Calculated properties

- δ′-NbN (P63/mmc): r²SCAN+rVV10 atomic volume 11 Å^3/atom; vs experimental value: volume = 10.55 Å³/atom (diffraction)
- skippenite (Bi2Se2Te) (R-3m, No. 166), at 3 GPa: r²SCAN+rVV10 atomic volume 29 Å^3/atom; vs experimental value: Bi2Se2Te (R-3m) at ambient pressure: volume = 29.43 Å³/atom (diffraction)
- Ta3W2Nb (Cmm2): DFT-r2SCAN atomic volume 17 Å^3/atom
- TiSnO4 (I-4m2): SCAN+rVV10 atomic volume 13 Å^3/atom
- HfTaGa (P4/nmm): DFT-r2SCAN atomic volume 19 Å^3/atom
- Li2TlI3 (P-4m2): SCAN atomic volume 34 Å^3/atom
- KB3S5 (P1), +2.4% uniaxial strain along [010]: BEEF-vdW atomic volume 22 Å^3/atom
- SrPd2In (R-3m): DFT (LDA) atomic volume 22 Å^3/atom
- orthorhombic ZrNb2C3 (Immm, No. 71): SOGGA atomic volume 11 Å^3/atom
- tetragonal ordered Mg0.25Cd0.25Zn0.5Te (P-42m, No. 111): DFT-PBEsol atomic volume 31 Å^3/atom
- orthorhombic Ti4N (Cmmm, No. 65): DFT-PBEsol atomic volume 14 Å^3/atom
- Pd2CuSn4 (R-3m): BEEF-vdW atomic volume 22 Å^3/atom
- tetragonal Zn2NiRh (P4/mmm, No. 123): DFT-HSE06 atomic volume 13 Å^3/atom
- Nb3Ir2NiZnAl2 (Amm2): DFT-PBEsol atomic volume 15 Å^3/atom
- tetragonal InPt2Mg (I4/mmm, No. 139), +1.5% isotropic strain within the (001) plane: DFT-PBEsol atomic volume 16 Å^3/atom
- orthorhombic Cu2NiRh (Pmm2, No. 25): DFT-PBEsol atomic volume 12 Å^3/atom
- zinc-blende beryllium selenide (F-43m, No. 216): DFT (LDA) atomic volume 16 Å^3/atom
- MgCd2S2Te (P3m1), +1.5% biaxial strain in the (0001) plane: DFT (LDA) atomic volume 26 Å^3/atom
- cubic SnCoFe2 (F-43m, No. 216): DFT-HSE06 atomic volume 14 Å^3/atom
- tetragonal ZnMg2N2 (I4/mmm, No. 139): vdW-DF-C09 atomic volume 12 Å^3/atom
- orthorhombic germania (Fddd, No. 70): DFT-r2SCAN atomic volume 10 Å^3/atom; vs experimental value: GeO2 (P42/mnm): volume = 9.23 Å³/atom (diffraction)
- tetragonal HgNa2GeSe4 (I-42m, No. 121): AM05 atomic volume 25 Å^3/atom
- orthorhombic ordered TiSi0.75Ge0.25 (Cmmm, No. 65): PET-MAD-S 1.6 (machine-learned potential) atomic volume 15 Å^3/atom
- triclinic Ag2SrSiS3Se (P1, No. 1): PET-MAD-S 1.6 (machine-learned potential) atomic volume 23 Å^3/atom
- hexagonal SnNi3La2 (P-6m2, No. 187): SevenNet-l3i5 (machine-learned potential) atomic volume 22 Å^3/atom
- monoclinic CdPbBr2I2 (C2/m, No. 12): PET-OMat-S+D3(BJ) (machine-learned potential) atomic volume 36 Å^3/atom
- rhombohedral AgAuMgLa (R3m, No. 160): MACE-MPA-0 (machine-learned potential) atomic volume 24 Å^3/atom
- hexagonal cesium orthoarsenate (P63, No. 173): SevenNet-0 (machine-learned potential) atomic volume 31 Å^3/atom; vs experimental value: Cs3AsO4 (Pnma): volume = 23.30 Å³/atom (diffraction)
- KLa2NbO6 (C2/m), +3% biaxial strain in the (010) plane: DFT-HSE06 atomic volume 17 Å^3/atom
- MgZnPtO4 (Imma): AM05 atomic volume 11 Å^3/atom
- Ba2Au3 (R-3m): r²SCAN+SOC atomic volume 32 Å^3/atom
- monoclinic As3PTe6 (Pm, No. 6): rVV10 (remark: doubtful: the cells may differ in a second way, such as a distortion that only some of them made, so their differences needn't come from the stated change) atomic volume 30 Å^3/atom